formula  space group  system  experimental value  theory  remark  result
α-Co  P6₃/mmc, #194  -  ordered moment = 1.71 μB (powder, for Co)  DFT-LDA  -  density of states within about 0.4 eV of the Fermi energy 1.187 states/eV per atom; spin polarization ratio near the Fermi energy -29.83 %; maximum site-projected spin moment 1.548 Bohr magnetons
IrSn  P-3m1  Y substituting for Ir, 1 in 18  -  BEEF-vdW  -  density of states within about 0.4 eV of the Fermi energy 0.440 states/eV per atom
CaAgCuSi₂  I-4m2, #119  (100)-oriented surface, film thickness 6.2 Å  -  r2SCAN+rVV10+SOC  -  density of states within about 0.2 eV of the Fermi energy 0.307 states/eV per atom
K2NiF4-type Ca₂SiO₄  -  -  -  TASK  -  computed energy gap 6.0 eV
ScHCl  R-3m  sheet, 1 layer  -  N12  -  work function 3.8 eV
Ti₃VCN₃  R3m, #160  B substitutional on N (site 2 of 3), sublattice concentration 1/12  -  DFT (r2SCAN)  -  unit-cell parameter a 2.990 Å; lattice constant c 29.30 Å; doped-site bond distance d_avg, averaged over the 6 nearest neighbours 2.117 Å; change in average atomic volume 0.819 %
paramontroseite VO2  Pnma  Rh substituting for V, 1 in 8  -  vdW-DF-cx  doubtful: it includes the strain energy of another functional's geometry  ΔE_sub 4.6 eV
V₃C  Cmcm, #63  S substitutional on C, sublattice concentration 1/6  -  DFT (PBEsol)  -  ΔE_sub -0.8 eV
FeCo₄Ni₄  I4/mmm, #139  -  -  EAM (force field)  -  bulk modulus B 172 GPa
RuPdO4  Cmmm  -  -  SevenNet-0 (machine-learned potential)  -  atomic volume 11 A^3/atom
W4Mn  I4/m  (100) surface, 3.4 Å film  -  hybrid DFT (HSE06)  doubtful: it includes the strain energy of another functional's geometry  E_surf 3.2 J m-2
GaSb  I-4m2, #119  (100)-oriented surface, film thickness 8.2 Å  -  vdW-DF3-opt2  doubtful: it includes the strain energy of another functional's geometry  E_surf 0.6 J m-2
ScIn₃Cr₂O₁₂  Amm2, #38  -  -  LAK  doubtful: it includes the strain energy of another functional's geometry  mixing energy relative to In₂CrO₆ and Sc₂CrO₆ in the I-42m structure 7.290 meV/atom
Hf₅SnSb₂  C2/c, #15  Al substitutional on Sn, sublattice concentration 1/4  -  DFT (PBEsol)  -  ΔE_sub -0.5 eV
Y₄PdGa₁₂  Im-3m, #229  neutral antisite Ga on the Y sublattice, 34-atom cell, μ_i = μ_i(pure element)  -  r2SCAN+D3(BJ)-ATM  doubtful  defect formation energy 3.9 eV
RbBS2  -  (11-20) film, about 8 Å thick, with Na for the outermost Rb  -  DFT (PBEsol)  -  CBM depth below vacuum 2.2 eV
YMnPdSi₂  -  (100) surface slab, roughly 8 Å in thickness, outermost Mn sites occupied by Cu  -  hybrid DFT (HSE06)  -  computed energy gap 0.0 eV
HfPtSi  P2₁/m, #11  (010)-oriented surface, film thickness 3.9 Å  -  DFT (r2SCAN)  -  E_surf 2.2 J m-2
Nb2MoCo  Fm-3m  (110) surface, 6.6 Å film  -  DFT (PBEsol)  -  density of states within about 0.2 eV of the Fermi energy 1.150 states/eV per atom; spin polarization ratio near the Fermi energy -1.23 %; maximum site-projected spin moment 1.133 Bohr magnetons
CaMg₂LaAg₄  R-3m, #166  -  -  HISS  -  density of states within about 0.4 eV of the Fermi energy 0.461 states/eV per atom
AgCd2GaSe4  Cm  (010) surface, 6.3 Å film  bulk AgCd2GaSe4 (Pmn21): band gap = 1.7 eV (293 K, optical absorption edge)  r2SCAN+D4  -  computed energy gap 1.6 eV
AuAg4Al  Cmmm  (100) surface, 7.8 Å film  -  DFT (PBEsol)  -  work function 4.5 eV
MgIn₆Sn₂  P-3m1, #164  (10-11)-oriented surface, film thickness 8.2 Å  -  DFT (r2SCAN)  -  work function 4.0 eV
RaCa₂As₂  P-3m1, #164  (11-20)-oriented surface, film thickness 7.3 Å  -  HISS  doubtful: it includes the strain energy of another functional's geometry  E_surf 0.8 J m-2
Mo₃P  I-42m, #121  -  -  MS-PBEl  -  density of states within about 0.4 eV of the Fermi energy 0.676 states/eV per atom
Ag2ZnSnS4  I-42m  Mn substituting for Ag, 1 in 8  -  r2SCAN+rVV10  doubtful: the moment doesn't fit the electron count, so bands are partly filled on this k-mesh  total spin magnetic moment of the cell 4.636 Bohr magnetons; maximum site-projected spin moment 4.322 Bohr magnetons
Ru₃CoAgAl₅  Cm, #8  Ir substitutional on Ru (next to 1 Ag, 7 Al, 2 Co and 4 Ru), sublattice concentration 1/9  -  PET-OMat-S (machine-learned potential)  -  ΔE_sub -0.4 eV
RuNi₂Cu  R3m, #160  (11-20)-oriented surface, film thickness 7.7 Å  -  GAM  doubtful  magnetic moment 0.6 μB per atom
Ga₃Al₂P₃Sb₂  Cm, #8  Ge substitutional on P (site 2 of 2), sublattice concentration 1/9  -  DFT (PBEsol)  doubtful  ΔE_sub 1.3 eV
Sc₄SiPS₂  -  (100) surface slab, roughly 10 Å in thickness, outermost Sc sites occupied by Lu  -  DFT (r2SCAN)  doubtful  density of states within about 0.2 eV of the Fermi energy 0.240 states/eV per atom
BaCaIr₂N₂  P-4m2, #115  neutral missing Ba atom, 24-atom cell, μ_i = μ_i(pure element)  -  r2SCAN+SOC  doubtful: it includes the strain energy of another functional's geometry  defect formation energy 4.2 eV
In2SiO5  P-1  Pb substituting for In (site 4 of 4), 1 in 8  -  DFT (PBEsol)  -  ΔE_sub 2.5 eV